{"formula": "ordered Sn₀.₅Ge₀.₅Te₀.₅Se₁.₅", "case": "2D slab", "xc": "DFT (PBEsol)", "formation energy [eV atom⁻¹]": -0.14}
{"formula": "BiSbSeTe₂", "sg": "R3m, No. 160", "case": "2D slab, 1 layer thick", "xc": "PET-OMAD-S (machine-learned potential)", "remark": "doubtful: it includes the strain energy of another functional's geometry", "formation energy [eV atom⁻¹]": -0.22}
{"formula": "HInO₂", "sg": "Pmn2₁, No. 31", "xc": "DFT-LDA", "formation energy [eV atom⁻¹]": -1.75}
{"formula": "PdAu", "sg": "P6̄m2, No. 187", "xc": "DFT (PBE)", "remark": "doubtful: it includes the strain energy of another functional's geometry", "formation energy [eV atom⁻¹]": -0.02}
{"formula": "ordered Ta₀.₅Nb₀.₅OS", "sg": "Cm, No. 8", "case": "2D slab, 1 layer thick", "xc": "DFT (PBE)", "remark": "doubtful: it includes the strain energy of another functional's geometry", "formation energy [eV atom⁻¹]": -1.68}
{"formula": "MgGaAl₁₄", "sg": "R3̄m, No. 166", "xc": "DFT (PBEsol)", "remark": "doubtful: it includes the strain energy of another functional's geometry", "formation energy [eV atom⁻¹]": -0.01}
{"formula": "ordered Sn₀.₂Ge₀.₈", "sg": "C2/m, No. 12", "xc": "r2SCAN meta-GGA", "remark": "doubtful: it includes the strain energy of another functional's geometry", "formation energy [eV atom⁻¹]": 0.05}
{"formula": "LaIrSi₃", "sg": "I4mm, No. 107", "xc": "DFT (PBEsol)", "formation energy [eV atom⁻¹]": -0.92}
{"formula": "ordered Cd₁.₅Hg₁.₅Zn₂BeS₆", "sg": "Cm, No. 8", "xc": "DFT (PBE)", "formation energy [eV atom⁻¹]": -0.59}
{"formula": "Cd₅ZnSSe₅", "sg": "Cm, No. 8", "xc": "SevenNet-l3i5 (machine-learned potential)", "formation energy [eV atom⁻¹]": -0.64}
{"formula": "L10 AgAu", "sg": "P4/mmm, No. 123", "xc": "PET-OMat-S (machine-learned potential)", "formation energy [eV atom⁻¹]": -0.07, "measured": "Ag0.5Au0.5 (alloy, Fm-3m): formation enthalpy -0.95 kcal/mol (solid solution)"}
{"formula": "Sb8Se6TeS5", "case": "sheet", "xc": "DFT (PBE)", "remark": "doubtful: it includes the strain energy of another functional's geometry", "formation energy [eV atom⁻¹]": -0.16}
{"formula": "Zr2Ti3Nb", "sg": "P-6m2", "xc": "LAK", "remark": "doubtful: it includes the strain energy of another functional's geometry", "formation energy [eV atom⁻¹]": 0.15}
{"formula": "PbSnSe2", "sg": "R-3m", "xc": "r2SCAN meta-GGA", "formation energy [eV atom⁻¹]": -0.54}
{"formula": "ilmenite NiTiO3", "sg": "R-3", "xc": "DFT (PBE)", "remark": "not the ground state; doubtful: it includes the strain energy of another functional's geometry", "formation energy [eV atom⁻¹]": -2.10, "measured": "formation enthalpy -1202 kJ/mol, or -2.492 eV/atom (298 K, Kubaschewski's thermochemical tables)"}
{"formula": "In2Ga3P2As3", "sg": "Cm", "xc": "PET-OMat-S (machine-learned potential)", "formation energy [eV atom⁻¹]": -0.30}
{"formula": "ordered Mg₀.₅Zn₀.₅O", "sg": "Pm, No. 6", "xc": "DFT (PBEsol)", "formation energy [eV atom⁻¹]": -2.06}
{"formula": "ordered Zr₀.₅Ti₀.₅Si₂", "sg": "P2₁/m, No. 11", "xc": "DFT (PBE)", "formation energy [eV atom⁻¹]": -0.60}
{"formula": "BaCaTiNbO₆", "sg": "P4mm, No. 99", "xc": "DFT-LDA", "remark": "doubtful: it includes the strain energy of another functional's geometry", "formation energy [eV atom⁻¹]": -3.35}
{"formula": "NbSnPtS₆", "case": "2D slab", "xc": "DFT (PBEsol)", "formation energy [eV atom⁻¹]": -0.57}
{"formula": "ordered Cs₀.₅Rb₀.₅O", "sg": "Imm2, No. 44", "xc": "SevenNet-0 (machine-learned potential)", "formation energy [eV atom⁻¹]": -1.03}
{"formula": "SnSb₂S₂Te₂", "sg": "R3̄m, No. 166", "xc": "r2SCAN meta-GGA", "formation energy [eV atom⁻¹]": -0.07}
{"formula": "Cd8Se4Te3S", "sg": "R3m", "xc": "DFT-LDA", "remark": "doubtful: it includes the strain energy of another functional's geometry", "formation energy [eV atom⁻¹]": -0.44}
{"formula": "C14 Be₂V", "xc": "PET-MAD-S 1.6 (machine-learned potential)", "formation energy [eV atom⁻¹]": -0.24}
{"formula": "ordered W₀.₂₅Mo₀.₇₅S₁.₂₅Se₀.₇₅", "sg": "Pm, No. 6", "xc": "PBE+D3(BJ)", "formation energy [eV atom⁻¹]": -0.87}
{"formula": "ZnI₂O₆", "sg": "P3, No. 143", "xc": "PBE+D3(BJ)", "formation energy [eV atom⁻¹]": -0.70}
{"formula": "FeTeO₄F", "sg": "C2/c, No. 15", "xc": "DFT (PBEsol)", "remark": "not the ground state", "formation energy [eV atom⁻¹]": -1.07}
{"formula": "CoNiB₂", "sg": "Pmn2₁, No. 31", "xc": "PET-OMat-S (machine-learned potential)", "formation energy [eV atom⁻¹]": -0.31}
{"formula": "ordered InSe₀.₇₅S₀.₂₅", "sg": "Pmn2₁, No. 31", "xc": "r2SCAN+D4", "remark": "doubtful: it includes the strain energy of another functional's geometry", "formation energy [eV atom⁻¹]": -0.68}
{"formula": "Ge2Bi2S5", "sg": "Cm", "xc": "DFT (PBEsol)", "formation energy [eV atom⁻¹]": -0.30}
{"formula": "ordered TiNCl₀.₇₅Br₀.₂₅", "sg": "Fmm2, No. 42", "xc": "PBE+D3(BJ)", "formation energy [eV atom⁻¹]": -1.59}
{"formula": "Lu₄ScGaAl₂O₁₂", "sg": "R3, No. 146", "xc": "rev-vdW-DF2", "remark": "doubtful: it includes the strain energy of another functional's geometry", "formation energy [eV atom⁻¹]": -3.40}